Zn3InGaO6 (R3m); DFT (PBEsol); energy of formation: -1.62 eV/atom
MgZn₃O₄ (I4̄2m, tetragonal), biaxial ε∥ = -1.5%, (100) plane; rigid-ion Morse (force field) (remark: without LO-TO splitting); top optical phonon: 625 cm-1
B1 zirconium(III) nitride, biaxial ε∥ = +2%, (001) plane; DFT (PBEsol) (remark: without LO-TO splitting); top optical phonon: 514 cm-1
SnSi₂CGe₂ (I4̄m2, tetragonal), biaxial ε∥ = -0.8%, (001) plane; DFT (PBEsol); lattice constant a: 3.652 Å; lattice constant c: 16.89 Å; density: 4.898 g/cm³; mean distance to the nearest neighbour: 2.238 Å; shortest distance from C to its first shell of neighbours: 2.053 Å; longest distance from C to its first shell of neighbours: 2.053 Å
Li₂AuGe (F4̄3m, cubic); DFT (PBE); lattice constant a: 6.254 Å; density: 7.696 g/cm³; mean distance to the nearest neighbour: 2.708 Å; vs experiment: a = 6.17 Å (diffraction)
MgZrRuIn (P4mm); PET-MAD-S 1.6 (machine-learned potential) (remark: without LO-TO splitting); top optical phonon: 288 cm-1
Ce₂ZrO₆ (P3̄m1, trigonal); revPBE; calculated smallest direct gap: 1.800 eV
trigonal tellurium, biaxial ε∥ = -1%, (0001) plane; DFT (PBE); strain normal to the (0001) plane: 0.614 %
HfIr2NiSi4 (Pm), +1.6% biaxial strain in the (010) plane; PET-MAD-S 1.6 (machine-learned potential); volume: 14.7 Å³/atom
manganese thiochromite (C2/m, monoclinic), +2.4% uniaxial deformation along [010]; CHGNet 0.3.0 (machine-learned potential); volume: 17.8 Å³/atom; vs experiment: unstrained MnCr2S4 (Fd-3m): volume 18.45 Å³/atom (diffraction)
CaCu5-type YCo₅; DFT (r2SCAN); density of states within about 0.2 eV of the Fermi level: 1.220 states/eV per atom; spin polarisation near the Fermi level: -77.96 %; largest spin moment on one atom: 1.783 μB; vs experiment: ordered moment 1.74 μB (CaCu5 type, for Co, neutron diffraction)
Al3O4 (Fd-3m); PET-OMat-S (machine-learned potential) (remark: without LO-TO splitting); top optical phonon: 615 cm-1